According to DFT (PBEsol), Ta5NbC6 (space group Pmmm) ((001) biaxial strain, ε = -1.5%) (remark: doubtful) has a near-Fermi-level density of states (DOS, window half-width ≈ 0.4 eV) of 0.306 states/eV per atom.
At the DFT (PBE) level, GeTe (space group P-6m2) shows a calculated density of 6.065 g cm⁻³, an avg. NN distance r_NN of 3.037 Å, a cell parameter a of 4.019 Å, a lattice constant c of 3.919 Å and an average distance from the Ge site to its 6 nearest neighbors of 3.037 Å. As measured, GeTe (R3m) has a density of 6.2 g/cm³.
According to DFT (PBEsol), a 2D form of NiCl2 (strained +2.4% along both in-plane axes) has an EA of 5.5 eV.
At the DFT (PBE) level, ordered Hf0.5Zr0.5Ge0.5Si0.5Se4 (space group I-4) shows a near-Fermi-level density of states (DOS, window half-width ≈ 0.4 eV) of 0.277 states/eV per atom.
According to DFT (PBEsol), HfCo2 (space group Fd-3m) has a ΔH_f of -0.4 eV/atom. When it is measured, the formation enthalpy is -118 kJ/mol (by direct synthesis calorimetry).
At the MACE-MPA-0 (machine-learned potential) level, ordered Ge0.75Sn0.25 (space group C2/m) (shear strain of +1.5% between the [001] and [010] directions) shows an E_strain of 0.488 meV per atom and a shear component of the stress tensor of 0.393 GPa.
At the MACE-MPA-0 (machine-learned potential) level, alpha-W2C (space group P-3m1) ((0001) biaxial strain, ε = -0.8%) shows an E_strain of 2.035 meV per atom and a mean in-plane normal stress in the tension-positive convention of -3.238 GPa.
At the GW (G0W0 from PBE) level, InGa2AlO6 (space group R3) (-4.5% biaxial strain in the (0001) plane) shows a calculated min. direct gap of 5.038 eV.